Crystal	Symmetry	Case	Theory	Remark	Result	expt.
NaLaOSe(11-20) surface	R3m, rhombohedral	t_film = 12.0 Å	GGA-PBE	-	VBM depth below vacuum 4.13 eV	-
Cd4Se3S	Pm-3m, cubic	-	MACE-MPA-0 (machine-learned potential)	-	K0 61 GPa	-
W3GeSi5(010) surface	Fmm2, orthorhombic	t_film = 20.7 Å	r²SCAN+rVV10	-	computed energy band gap 0.00 eV	-
GaInO3	R-3	(0001) surface, 18.8 Å film	MACE-MPA-0 (machine-learned potential)	-	γ_surf 1.20 J/m^2	-
MgCd2TeS2	Cc, monoclinic	-	r²SCAN	-	cell volume per atom 27.4 Å³ per atom	-
intermetallic Fe3Ni2(110) surface	I4/mmm, tetragonal	t_film = 3.5 Å	r²SCAN	doubtful: it includes the strain energy of another functional's geometry	γ_surf 2.46 J/m^2	-
Mg2SnSiN4	Pc, monoclinic	neutral V_N defect (site 1 of 4), 32-atom host supercell	HSE06@PBE	-	computed maximum gap around the Fermi energy 1.279 eV; computed E_gap (HOMO-LUMO) 0.827 eV; M_tot per cell 1 Bohr magnetons; largest single-site spin moment (m_max) 0.129 Bohr magnetons	-
InGa2AlAs4	P-4m2	neutral As vacancy (next to 2 Ga and 2 In), 64-atom cell, from the pure elements	PET-OMat-S (machine-learned potential)	-	E_f 2.09 eV	-
intermetallic TaRuCo2	P4/mmm, tetragonal	Pd_Ru defect, 25% Pd-doped	r²SCAN	-	density of electronic states g(E) within roughly 0.4 eV on either side of the Fermi level 0.957 states/eV per atom	-
cadmium mercury telluride CdHgTe2	P3m1, trigonal	neutral Hg_Cd defect, 36-atom simulation cell, with respect to the elemental phases	LDA	doubtful: it includes the strain energy of another functional's geometry	E_f 0.29 eV	-
Ti2WVO8	Cm	-	GGA-PBE	-	density of electronic states g(E) within roughly 0.4 eV on either side of the Fermi level 0.364 states/eV per atom; near-EF spin polarization 48.99 %; largest single-site spin moment (m_max) 1.978 Bohr magnetons	-
intermetallic NiPt	P-6m2, hexagonal	-	GGA-PBEsol	-	density of electronic states g(E) within roughly 0.2 eV on either side of the Fermi level 1.694 states/eV per atom; near-EF spin polarization -74.31 %; largest single-site spin moment (m_max) 0.801 Bohr magnetons	Ni0.5Pt0.5 (alloy, Fm-3m): ordered moment 0.28 μB (for Ni, magnetic diffuse neutron scattering)
tungsten molybdenum selenide WMo3Se8	Pmm2, orthorhombic	Bi_Mo defect (site 2 of 3), 1 out of 6	r²SCAN	doubtful: it includes the strain energy of another functional's geometry	substitution energy E_sub 5.49 eV	-
intermetallic SrAl4(100) surface	I4/mmm, tetragonal	t_film = 8.8 Å	GGA-PBEsol	-	work function 3.78 eV	SrAl4 (body-centred tetragonal, I4/mmm): work function 3.05 eV (film, (001) face, UPS secondary electron cutoff)
B2 NiMn(110) surface	Pm-3m, cubic	t_film = 6.2 Å	GGA-PBE	-	density of electronic states g(E) within roughly 0.2 eV on either side of the Fermi level 0.677 states/eV per atom; near-EF spin polarization -28.83 %; largest single-site spin moment (m_max) 3.627 Bohr magnetons	-
brookite TiO2(010) surface	Pbca, orthorhombic	t_film = 13.9 Å	optB88-vdW	doubtful: it includes the strain energy of another functional's geometry	γ_surf 1.30 J/m^2	TiO2 (brookite, Pbca): mean surface energy 1 J/m² (calorimetry)
InAl2P2As	P3m1	Si substituting for As, 1 in 9	LDA	doubtful: it includes the strain energy of another functional's geometry	substitution energy E_sub 2.04 eV	-
GeBiSbTe4	R3m, rhombohedral	neutral Sb_Bi defect, 28-atom simulation cell, with respect to the elemental phases	MACE-MPA-0 (machine-learned potential)	doubtful: it includes the strain energy of another functional's geometry	E_f 0.25 eV	-
iron oxide Fe3O4	I4_1/amd, tetragonal	Ga_Fe defect (4-fold site), 1 out of 12	GGA-PBE	not the ground state; doubtful	density of electronic states g(E) within roughly 0.4 eV on either side of the Fermi level 0.819 states/eV per atom; near-EF spin polarization -39.38 %; M_tot per cell 50.37 Bohr magnetons	-
Ba2RuSnO6	Fm-3m	-	LDA	-	largest single-site spin moment (m_max) 1.026 Bohr magnetons	-
zirconium lead silicide Zr2PbSi	Pmn2_1, orthorhombic	-	GGA-PBE	without LO-TO splitting	highest optical phonon frequency at Γ 324 1/cm	-
Ba2HfZrO6	P4/mmm	neutral O vacancy (next to 2 Hf), 30-atom cell	GGA-PBEsol	-	mean outward displacement of first-shell atoms from the defect site 0.014 Å; maximum atomic displacement in the host lattice 0.068 Å	-
indium gallium aluminum arsenide InGa2Al2As5	Cm, monoclinic	-	GGA-PBE	-	formation energy -0.37 eV per atom	-
potassium tantalum niobium oxide K2TaNbO6	Pm, monoclinic	neutral V_K defect, 30-atom host supercell	GGA-PBEsol	doubtful: the cells may differ in a second way, such as a distortion that only some of them made, so their differences needn't come from the stated change	maximum atomic displacement in the host lattice 0.110 Å	-
palladium fluoride PdF4	I4_1md, tetragonal	(100) facet, t_film = 6.6 Å	HSE06@PBE	-	electron affinity (EA) 8.94 eV	-
Hf4C3N(11-20) surface	R-3m, rhombohedral	t_film = 6.6 Å	LDA	-	work function 3.59 eV	-
MgCuCr4Se8	F-43m	-	PET-OMat-S (machine-learned potential)	-	K0 68 GPa	-
YScGaAl3N6	C2, monoclinic	-	LDA	-	hole eff. mass (directional harmonic avg.) 0.531 m_e; mixing energy relative to ScGa2Al3N6 and Y2ScAl3N6 in the C2/m structure 14.00 meV per atom	-
W3MoS8	Pmm2	neutral Li interstitial, 24-atom cell, from the pure elements	GGA-PBEsol	doubtful: it includes the strain energy of another functional's geometry	E_f -0.27 eV	-
Al4C2Si(11-20) surface	R-3m, rhombohedral	t_film = 3.6 Å	GGA-PBE	-	VBM depth below vacuum 4.45 eV	-
tantalum tungsten silicide TaWSi4	Cmmm, orthorhombic	(010) facet, t_film = 15.9 Å	r²SCAN+SOC	doubtful: it includes the strain energy of another functional's geometry	γ_surf 2.31 J/m^2	-
GaAsP2Se6	R3, rhombohedral	2D sheet, 1L	PBE+rVV10L	-	computed minimum direct band gap 1.128 eV	-